Task: estimate the AM05 result for gallium at the manganese position in orthorhombic MnAl6 (1 out of 4).
Answer: near-Fermi-level density of states (DOS, window half-width ≈ 0.4 eV) 0.418 states/eV per atom

Task: estimate the r2SCAN+SOC result for a neutral palladium-on-platinum antisite defect (site 3 of 5) in WPt14Pd in P4/mmm (32-atom supercell).
Answer: near-Fermi-level density of states (DOS, window half-width ≈ 0.4 eV) 1.098 states/eV per atom

Q: What does PBEsol give for a neutral platinum-on-chromium antisite defect in CrPt in P4/mmm (32-atom supercell) (remark: not the ground state; doubtful)?
A: The near-Fermi-level density of states (DOS, window half-width ≈ 0.4 eV) is 0.712 states/eV per atom, the spin polarization near the Fermi level is 16.08 %, the net μ_spin per cell is 2.744 μB and the highest spin magnetic moment among all atomic sites is 2.297 μB.

Task: estimate the r2SCAN+SOC result for a neutral vacant aluminum site (site 4 of 5) in Ba2Al7Ge in P-4m2 (40-atom supercell).
Answer: near-Fermi-level density of states (DOS, window half-width ≈ 0.4 eV) 0.297 states/eV per atom

Q: What does PBEsol give for rubidium at the barium position in BaIn4Ga3 in P4/mmm (1 out of 4)?
A: The near-Fermi-level density of states (DOS, window half-width ≈ 0.4 eV) is 0.321 states/eV per atom.

Task: estimate the PBEsol result for indium at the antimony position in Ba6PtSb2 in P31m (1 out of 6).
Answer: near-Fermi-level density of states (DOS, window half-width ≈ 0.4 eV) 0.899 states/eV per atom

Q: What does r2SCAN+SOC give for CeRuSi3 in I4mm?
A: The near-Fermi-level density of states (DOS, window half-width ≈ 0.4 eV) is 1.224 states/eV per atom.

In the lab, CrB2 (P6/mmm) shows an ordered moment of 0.5 μB (hexagonal C32 (AlB2-type), single crystal, for Cr, neutron scattering).
Q: What does HSE06 give for AlB2-type CrB2 in P6/mmm?
A: The near-Fermi-level density of states (DOS, window half-width ≈ 0.4 eV) is 0.176 states/eV per atom, the spin polarization near the Fermi level is 14.06 % and the highest spin magnetic moment among all atomic sites is 2.453 μB.

Task: estimate the rev-vdW-DF2 result for LaRuIrB2 in I-4m2.
Answer: near-Fermi-level density of states (DOS, window half-width ≈ 0.4 eV) 0.367 states/eV per atom

Task: estimate the LDA result for MgZnGa in C2/m.
Answer: near-Fermi-level density of states (DOS, window half-width ≈ 0.4 eV) 0.306 states/eV per atom

Q: What does r2SCAN+SOC give for Sc6InGa in P4/mmm (remark: doubtful: the average over energy may be far from the value at the Fermi level itself, and can even change the other way)?
A: The near-Fermi-level density of states (DOS, window half-width ≈ 0.4 eV) is 1.361 states/eV per atom.

Q: What does r2SCAN give for Sb substituting for S in Ti2N2S in P63/mmc (1 in 6)?
A: The near-Fermi-level density of states (DOS, window half-width ≈ 0.4 eV) is 0.153 states/eV per atom.

Q: What does rMS-RPBEl give for niobium at the hafnium position in Hf2S in P63/mmc (1 out of 16)?
A: The near-Fermi-level density of states (DOS, window half-width ≈ 0.4 eV) is 0.512 states/eV per atom.

Q: What does r2SCAN+rVV10 give for gallium at the nickel position in Nb3NiS6 in P6322 (1 out of 4)?
A: The near-Fermi-level density of states (DOS, window half-width ≈ 0.4 eV) is 0.330 states/eV per atom, the spin polarization near the Fermi level is 7.03 %, the net μ_spin per cell is 5.128 μB and the highest spin magnetic moment among all atomic sites is 1.194 μB.

Task: estimate the r2SCAN result for zirconium at the titanium position (site 2 of 2) in Ti3NiS6 in P-31c (1 out of 12).
Answer: near-Fermi-level density of states (DOS, window half-width ≈ 0.4 eV) 0.444 states/eV per atom

Q: What does LDA give for Ge substituting for C (site 3 of 8) in Ta3Si5C8 in P3m1 (12.5% Ge)?
A: The near-Fermi-level density of states (DOS, window half-width ≈ 0.4 eV) is 0.330 states/eV per atom.

Task: estimate the r2SCAN result for a neutral Sc-on-Pd antisite in Mg2Sc2Pd in I4/mmm (25-atom cell).
Answer: near-Fermi-level density of states (DOS, window half-width ≈ 0.4 eV) 0.799 states/eV per atom

Q: What does r2SCAN give for a neutral Rh vacancy in Ba8Rh3Ag in R-3m (24-atom cell)?
A: The near-Fermi-level density of states (DOS, window half-width ≈ 0.4 eV) is 0.673 states/eV per atom.

Task: estimate the HISS result for platinum at the aluminum position (site 4 of 5) in TiAl3 in I4/mmm (with 8.33% platinum).
Answer: near-Fermi-level density of states (DOS, window half-width ≈ 0.4 eV) 0.351 states/eV per atom

Q: What does rev-vdW-DF2 give for V7Ni in Im-3m?
A: The near-Fermi-level density of states (DOS, window half-width ≈ 0.4 eV) is 1.384 states/eV per atom.

Q: What does HSE06 give for ScPd5As in P4/mmm?
A: The near-Fermi-level density of states (DOS, window half-width ≈ 0.4 eV) is 0.184 states/eV per atom.

Q: What does r2SCAN give for a neutral Sc vacancy in MgSc2In in Cmcm (32-atom cell)?
A: The near-Fermi-level density of states (DOS, window half-width ≈ 0.4 eV) is 0.740 states/eV per atom.

Q: What does SOGGA give for lithium at the copper position in SrAu4CuGa2 in R-3m (1 out of 4)?
A: The near-Fermi-level density of states (DOS, window half-width ≈ 0.4 eV) is 0.352 states/eV per atom.

Task: estimate the HSE03 result for carbon at the oxygen position in modified-fluorite RuO2 (1 out of 16) (remark: doubtful: the cell isn't fully relaxed).
Answer: near-Fermi-level density of states (DOS, window half-width ≈ 0.4 eV) 0.331 states/eV per atom

Q: What does LDA give for TaSi2 in P3112?
A: The near-Fermi-level density of states (DOS, window half-width ≈ 0.4 eV) is 0.302 states/eV per atom.

Task: estimate the PBEsol result for diamond cubic Sn.
Answer: near-Fermi-level density of states (DOS, window half-width ≈ 0.4 eV) 0.097 states/eV per atom

Q: What does MS2 give for aluminum at the indium position (site 2 of 5) in Ag9In5 in P3m1 (with 20% aluminum)?
A: The near-Fermi-level density of states (DOS, window half-width ≈ 0.4 eV) is 0.317 states/eV per atom.

Q: What does r2SCAN give for a neutral tin-on-palladium antisite defect (site 2 of 5) in NbPd12Sn3 in P4/mmm (32-atom supercell)?
A: The near-Fermi-level density of states (DOS, window half-width ≈ 0.4 eV) is 0.454 states/eV per atom.

Q: What does r2SCAN give for a neutral vacant niobium site in Zr2NbCN2 in I4/mmm (30-atom supercell)?
A: The near-Fermi-level density of states (DOS, window half-width ≈ 0.4 eV) is 0.211 states/eV per atom.

Task: estimate the r2SCAN result for BaNi4O8 in R-3m.
Answer: near-Fermi-level density of states (DOS, window half-width ≈ 0.4 eV) 0.491 states/eV per atom, spin polarization near the Fermi level 85.19 % and highest spin magnetic moment among all atomic sites 1.083 μB

Task: estimate the r2SCAN+SOC result for TiMoSi4 in C2/m.
Answer: near-Fermi-level density of states (DOS, window half-width ≈ 0.4 eV) 0.430 states/eV per atom

Q: What does HSE06 give for a neutral carbon interstitial in Sc2HfN3 in P-3m1 (24-atom supercell)?
A: The near-Fermi-level density of states (DOS, window half-width ≈ 0.4 eV) is 0.137 states/eV per atom.